With r²SCAN, we obtain for the (010) surface of Ga2PSb (C2/m) (3.7 Å film) (remark: doubtful) an average DOS within approximately ±0.2 eV of the Fermi level of 0.244 states/eV per atom.
Calculations on V(Ga)⁰ (site 2 of 4) in La₂Au₃Ga₅ (P-4m2) (30-atom cell, chemical potentials of the pure elements) with PBEsol yield a formation energy of 1.0 eV.
Calculations on the (10-11) surface of Rh4NiSi2 (R-3m) (10.3 Å film) with HSE06 yield an average DOS within approximately ±0.2 eV of the Fermi level of 0.291 states/eV per atom, a spin polarization P close to the Fermi level of 14.73 % and a max. atomic spin moment ms of 1.315 μ_B.
With HSE06, we obtain for a vanadium atom occupying a Ta lattice site in a sheet of Ta₂CS₂ (tantalum carbosulfide) (site fraction 1/14) a substitution energy of 0.7 eV.
Calculations on In(Y) in AlB2-type yttrium diboride (P6/mmm) (site fraction 1/8) with optB88-vdW yield an average DOS within approximately ±0.4 eV of the Fermi level of 0.309 states/eV per atom.
Calculations on the Li₂TeS₃ (0 0 1) surface (P2₁/c) (d_slab = 3.8 Å) with LDA yield a calculated bandgap of 1.7 eV. In experiments on bulk Li2TeS3 (P21/c), the optical gap is 1.95 eV (at an unstated temperature, from the optical absorption spectrum).
Calculations on the Rh₄Pt (0 0 1) surface (I4/m) (d_slab = 7.6 Å) with r²SCAN yield a surface energy per unit area of 2.6 J/m2.
Calculations on a neutral Al interstitial in Ga2Al3 (R-3m) (65-atom cell, Al-rich) with mBEEF (remark: doubtful: it includes the strain energy of another functional's geometry) yield a formation energy of 1.3 eV.
Calculations on ZrTi₃Si₄O₁₆ (C2) with rigid-ion Morse (force field) (remark: doubtful: it relaxed to a cell whose proportions differ from the given one's by over 8%) yield a Hill shear modulus of 73.49 GPa, a Young's modulus (Voigt–Reuss–Hill average) of 187.4 GPa, an ω_max(Γ) of the simulation cell of 1024 1/cm, a ν_VRH of 0.275, an isotropic aggregate VP of 7.671 km s⁻¹ and a transverse acoustic velocity vT in polycrystalline form of 4.275 km s⁻¹.
Calculations on CoSb₂F₁₂ (cobalt(II) hexafluoroantimonate) (P-1) with rVV10 yield a Hill shear modulus of 16.32 GPa, a Young's modulus (Voigt–Reuss–Hill average) of 40.23 GPa, a max. atomic spin moment ms of 2.646 μ_B and a ν_VRH of 0.233.
Calculations on the Ag₃SeF₂ (0 1 0) surface (Immm) (d_slab = 7.7 Å) with PBEsol yield an average DOS within approximately ±0.2 eV of the Fermi level of 0.231 states/eV per atom.
With PBEsol, we obtain for Bi(In) (4-fold site) in Pt₃In₇ (Im-3m) (site fraction 1/28) a substitution energy of 0.8 eV.
Calculations on Sc(Sr) in Sr₂OsO₆ (P-3) (site fraction 1/6) with MACE-MPA-0+D3(BJ) (machine-learned potential) yield a substitution energy of -0.8 eV.
Calculations on Bi(Zr) in orthorhombic strontium zirconate (Pnma) (site fraction 1/8) with r²SCAN yield a unit-cell parameter a of 5.873 Å, a unit-cell edge length b of 8.249 Å, a c-axis length of 5.815 Å, a mean dopant-site bond length (CN = 6) of 2.205 Å and a change in average atomic volume of 1.431 %.
Calculations on the SrB₂C₂ (1 0 0) surface (P4/mbm) (d_slab = 5.4 Å) with HSE06 yield an electron affinity (EA) of 2.4 eV.
Calculations on Ga(Y)⁰ (8-fold site) in Y₁₀Ga₃As₃ (P-62m) (supercell size: 32 atoms) with r²SCAN yield a mean outward NN displacement Δr around the defect of 0.051 Å and a largest atomic shift in the host crystal of 0.237 Å.